PdAu3 in Imm2 / PET-MAD-S 1.6 (machine-learned potential) / formation enthalpy: -0.05 eV atom⁻¹ [experiment: PdAu3 (alloy, Fm-3m): formation enthalpy -32 kJ/mol (298 K, direct reaction calorimetry)]